DFT results

ordered Mg0.5Cd0.5Te in No. 160, vanadium on the Cd site, under +0.75% of biaxial strain in the (0001) plane ({111} on the underlying cubic axes), 25% V by DFT-PBEsol -> net spin magnetic moment per cell 3 μB, largest single-site spin moment (m_max) 2.496 μB
Hf2ZrS4Se2 in C2/m, sheet, 2 layers by PBE+D3(BJ) -> ⟨d_NN⟩ 2.570 Å, thickness between the outermost atoms 9.155 Å, average layer-to-layer distance 5.912 Å
TaZrS4 in P2/m, sheet, 2 layers by DFT (LDA) -> density of electronic states g(E) within roughly 0.2 eV on either side of the Fermi level 0.374 states/eV per atom
CoNiGe2Si2 in R-3m, (11-20) surface, 5.8 Å film by DFT-PBE -> density of electronic states g(E) within roughly 0.2 eV on either side of the Fermi level 0.639 states/eV per atom
ordered Si0.5Ge0.5 in No. 24, In(Si) (site 2 of 2), 1 in 16 by PET-OMAD-S (machine-learned potential) -> substitutional energy 0.88 eV
hafnium molybdenum arsenide (HfMoAs4) in No. 8, (010) face, 10.1 Å film by DFT-r2SCAN -> E_vac − E_F 4.51 eV
Al2InF9 in P-3m1 by DFT-PBEsol -> θ_D^el 555.6 K
ordered In0.5Ga0.5Se in No. 186, 2D form, 4 layers by PBE+D3(BJ) -> ⟨d_NN⟩ 2.570 Å, thickness between the outermost atoms 29.69 Å, average layer-to-layer distance 8.188 Å
ZnPS3 in No. 12, S(P)^0, 30-atom cell by revPBE+D3(BJ) (remark: doubtful: the moment doesn't fit the electron count, so bands are partly filled on this k-mesh) -> calculated width of the largest electronic gap close to E_F 0.859 eV, calculated E_LUMO − E_HOMO 0.000 eV; vs observed: undoped ZnPS3 (C2/m): optical gap 3.4 eV
arsenopyrite (FeAsS), (010) face, 11.2 Å film by DFT-PBEsol (remark: doubtful) -> ionization potential (IP) 4.85 eV
tungstenite (WS2) in No. 194, V(S)^0, 24-atom cell, W-rich by revTPSS (remark: doubtful: it includes the strain energy of another functional's geometry) -> formation energy E_f 2.12 eV
Ga3Te2Se in No. 8 by PBE+D3(BJ) -> calculated min. direct gap 0.744 eV; vs observed: Ga3Te2Se (alloy, C2/m): band gap 1.78 eV (nanostructure, room-temperature photoluminescence)
InGaAlAs3 in P3m1, (11-20) surface, 6.1 Å film by DFT (LDA) -> ⟨d_NN⟩ 2.457 Å, film thickness t from the outermost nuclear positions 4.813 Å, shortest interatomic distance d_min 2.414 Å
IrO2 in P42/mnm, neutral O vacancy, 24-atom cell by DFT-PBE -> avg. 1NN radial relaxation around the defect (+ outward, − inward) -0.128 Å, largest displacement of a host atom 0.201 Å
Mg6CdZnO8 in P2/m, neutral Mg vacancy (site 4 of 4), 32-atom cell by DFT-PBEsol -> net spin magnetic moment per cell 2 μB, largest single-site spin moment (m_max) 0.187 μB
fcc Ag, C(i)^0, 27-atom cell by DFT-PBE -> largest displacement of a host atom 0.096 Å
(11-20) ordered Ga0.5Al0.5Sb surface in No. 160, 6.6 Å film by DFT-HSE06 -> electron affinity 4.55 eV
Nb2CP in P63/mmc, O substituting for C, 1 in 8 by DFT-PBEsol -> density of electronic states g(E) within roughly 0.4 eV on either side of the Fermi level 0.409 states/eV per atom
zinc tin nitride (ZnSnN2) in No. 160, V(Zn)^0, 28-atom cell, from the pure elements by DFT-PBE -> formation energy E_f 4.21 eV
scandium aluminum oxide (ScAlO3) in No. 155, Zn(Al), 1 in 8 by DFT-PBEsol -> net spin magnetic moment per cell 1 μB, largest single-site spin moment (m_max) 0.101 μB
palladium nickel germanide (PdNiGe2) in No. 25 by PET-OMat-S (machine-learned potential) (remark: without LO-TO splitting) -> ω_max(Γ) 242 cm-1
WMoS2Se2 in No. 156, V(Se)^0 (site 1 of 4), 36-atom cell by PBE0 -> calculated width of the largest electronic gap close to E_F 1.425 eV, calculated E_LUMO − E_HOMO 1.425 eV; vs observed: WMoS2Se2 (alloy, P63/mmc): optical gap 1.74 eV (nanostructure, UV-Vis absorbance)
InSbSTe2 in No. 160 by MS2 -> calculated min. direct gap 1.032 eV
spinel MgCr2O4, Cr(Mg)^0, 28-atom cell by DFT-PBE (remark: not the ground state) -> calculated E_LUMO − E_HOMO 0.000 eV
Ta2Se8I in I422, Te substituting for I, 1 in 4 by DFT-PBE -> calculated E_LUMO − E_HOMO 0.000 eV
indium telluride (InTe) in No. 194, 2D form, 2 layers by PBE+D3(BJ) -> ⟨d_NN⟩ 2.825 Å, thickness between the outermost atoms 14.40 Å, average layer-to-layer distance 8.799 Å
Co-Ag-Cu-Al compound CoAgCu2Al6 in No. 156, Mg(Cu) (next to 3 Ag and 8 Al), 1 in 6 by MACE-MPA-0 (machine-learned potential) -> substitutional energy 1.75 eV
GaBNP in No. 31 by DFT-r2SCAN -> θ_D^el 788.5 K
titanium tantalum silicide (TiTaSi4) in No. 38, Ta(Ti)^0, 30-atom cell by DFT-r2SCAN -> avg. 1NN radial relaxation around the defect (+ outward, − inward) 0.028 Å, largest displacement of a host atom 0.039 Å
lithium chromium oxide (LiCr3O8) in No. 58, Mg(Li), 1 in 4 by DFT-r2SCAN (remark: not the ground state) -> net spin magnetic moment per cell 13 μB, largest single-site spin moment (m_max) 2.331 μB
magnesium zinc oxide (MgZn2O3), thin (010)-oriented layer, about 15 Å thick ({110} on the underlying cubic axes), with Cu for the outermost Zn by DFT-PBE -> density of electronic states g(E) within roughly 0.2 eV on either side of the Fermi level 0.194 states/eV per atom, spin polarization ratio near the Fermi energy -19.14 %, largest single-site spin moment (m_max) 0.503 μB
(010) In3PSb2 surface in No. 44, 20.1 Å film by PET-MAD-S 1.6+D3(BJ) (machine-learned potential) -> surface energy 0.57 J m⁻²